Q: What does HISS give for KRbLaYS4 (space group P2/m)?
A: The bulk modulus B0 is 44 GPa.

Task: estimate the DFT-HSE06 result for LiCuSc2Se4 (space group I-42m) (remark: without LO-TO splitting).
Answer: highest-frequency Γ mode without LO–TO splitting 313 cm⁻¹

Q: What does MACE-MPA-0+D3(BJ) (machine-learned potential) give for CdSnSiO5 (space group C2/c) (uniaxially strained by -0.8% along [001])?
A: The volume per atom is 12.3 Å³/atom.

Task: estimate the vdW-DF2 result for KHSe (space group I4mm).
Answer: directional harmonic mean hole mass ⟨1/mh*⟩⁻¹ 0.887 m0

Task: estimate the PET-OMat-S (machine-learned potential) result for SrIr3B2 (space group P6/mmm).
Answer: volume per atom 13.9 Å³/atom

Q: What does DFT-PBEsol give for strontium sulfate (space group I41/amd)?
A: The formation energy per atom is -2.33 eV/atom.
Measurements on SrSO4 (celestite, Pnma) find a formation enthalpy of -1453.2 kJ/mol (298 K).

Task: estimate the DFT-HSE06 result for CaFePtSi2 (space group I-4m2).
Answer: lowest zone-center optical phonon frequency (negative if imaginary) 172.5 cm⁻¹

Q: What does HSE12s give for Ni2PdIn (space group P4/mmm) (remark: doubtful)?
A: The lowest zone-center optical phonon frequency (negative if imaginary) is 110.1 cm⁻¹.

Q: What does DFT-HSE06 give for LaGa2Al2 (space group I4/mmm) (remark: doubtful: it includes the strain energy of another functional's geometry)?
A: The formation energy per atom is -0.56 eV/atom.

Task: estimate the PET-OMAD-S (machine-learned potential) result for MgTi2C (space group R-3m).
Answer: C44 36.41 GPa, Voigt-Reuss-Hill Poisson ratio ν_VRH 0.232, polycrystalline longitudinal sound velocity 6.831 km s⁻¹, polycrystalline shear wave velocity 4.035 km s⁻¹ and Debye temperature ΘD from the average sound velocity 539.8 K

Q: What does DFT-PBEsol give for Zn5S3SeTe (space group R3m)?
A: The volume per atom is 21.5 Å³/atom.

Task: estimate the MACE-MPA-0 (machine-learned potential) result for beta-SrGeP2O8.
Answer: volume per atom 12.8 Å³/atom
Experiment gives SrGeP2O8 (C2/c) a volume of 12.17 Å³/atom (293 K, diffraction).